Simulation summary

| crystal | symmetry | system | method | remark | result | experimental value |
|---|---|---|---|---|---|---|
| Sn5Ba | P6/mmm | - | r²SCAN | - | cell parameter a 5.396 angstrom; c lattice constant 7.228 angstrom | a = 5.368, c = 7.097 Å (hexagonal, AlB2-derived variant, 300 K, powder x-ray diffraction with Si internal standard) |
| Be2KBO3F2 | R32 | V_K×, pure-element reservoirs, 36-atom supercell | MACE-MPA-0+D3(BJ) (machine-learned potential) | - | ΔE_f 4.92 eV | - |
| InCdScO4 | R3m | V_Cd×, simulation box of 49 atoms | r2SCAN+D3(BJ)-ATM | - | total magnetic moment per cell 2 Bohr magnetons; largest atomic spin magnetic moment 0.501 Bohr magnetons | - |
| 4H-ZnS | P63mc | Cd substituting for Zn (site 1 of 2), 1 in 16 | PET-OMat-S (machine-learned potential) | - | substitutional energy 0.53 eV | - |
| Co3PtPd2O6(100) slab | C2/m | 9.8 Å thick film | PBEsol | - | work function 4.90 eV | - |
| Ga3Mg | P6_3/mmc | Pb_Mg, substitution level 1/6 | PBEsol | doubtful | substitutional energy 0.93 eV | - |
| cubic magnesium stannide(110) slab | - | 7.1 Å thick film | LDA | doubtful | DOS within ~0.2 eV of E_F 0.209 states/eV per atom | - |
| InLiOTe | Pmm2 | Sn_In, substitution level 1/8 | MACE-MPA-0 (machine-learned potential) | doubtful: it relaxed to a cell whose proportions differ from the given one's by over 8% | substitutional energy 0.52 eV | - |